Bulk modulus: calculated and measured

galaxite (MnAl2O4): calculated: DFT-r2SCAN 200 GPa; r2SCAN+U+rVV10 202 GPa; DFT (LDA) 209 GPa; DFT-PBEsol 191 GPa; DFT-PBE 180 GPa; DFT-HSE06 201 GPa; HSEsol 210 GPa; PBE0 201 GPa | measured: 200 GPa (single crystal, Brillouin scattering)
CaSO4 (Cmcm): calculated: DFT-r2SCAN 47 GPa; DFT-PBEsol 46.73 GPa; DFT-PBE 59 GPa | measured: 54 GPa (anhydrite)
cristobalite-type BPO4 (I-4): calculated: DFT-r2SCAN 64 GPa; MACE-MPA-0 (machine-learned potential) 56.13 GPa; AFQMC on the volume (with the RPA's size correction) 62.7 GPa; DFT-PBE 58.11 GPa; DFT-PBEsol 56.19 GPa; BLYP 58.97 GPa; DFT (LDA) 61.99 GPa; PBE+D3(BJ) 67.6 GPa | measured: 56 GPa (powder, high-pressure X-ray diffraction)
L12 YbAl3: calculated: DFT-PBEsol 76 GPa; DFT-r2SCAN 76.3 GPa | measured: 65.2 GPa (powder, 295 K, synchrotron X-ray diffraction in a diamond anvil cell to 40 GPa)